First-principles data

* wurtzite BeTe, (0001) biaxial strain, ε∥ = +1.5%, ε⊥ = 0: HSEsol calculated band gap 2.90 eV; vs measured: unstrained BeTe (F-43m): band gap 2.8 eV
* Si2GeSn in P-4m2: GW (G0W0 from PBE) calculated band gap 0.59 eV
* Laves phase KBi2: DFT-r2SCAN calculated band gap 0.00 eV; vs measured: band gap 0 eV (a metal, no gap)
* Sn3Ge2 in P4/mbm, +0.5% uniaxial strain parallel to [110]: AM05 calculated band gap 0.00 eV
* WSe2, ultrathin sheet: rSCAN calculated band gap 1.65 eV
* TiSnO4 in Pnc2: HSE03 calculated band gap 4.18 eV
* Sn2S3Se in Cm, Cm order with 42% unlike pairs: HSE06+D3(BJ) calculated band gap 1.52 eV
* SnC in P63mc: DFT-PBE calculated band gap 0.73 eV
* Mo2S2SeTe in P3m1, +2% uniaxial strain parallel to [0001]: PBE0@PBE calculated band gap 1.65 eV
* TaSbO5 in Cmmm: PBE0@PBE calculated band gap 2.62 eV
* SnWO5 in Pm, biaxially strained by -0.8% in the (001) plane: DFT-HSE06 calculated band gap 1.89 eV
* In2AlAsSb2 in P3m1, P = 2 GPa: DFT-HSE06 calculated band gap 0.17 eV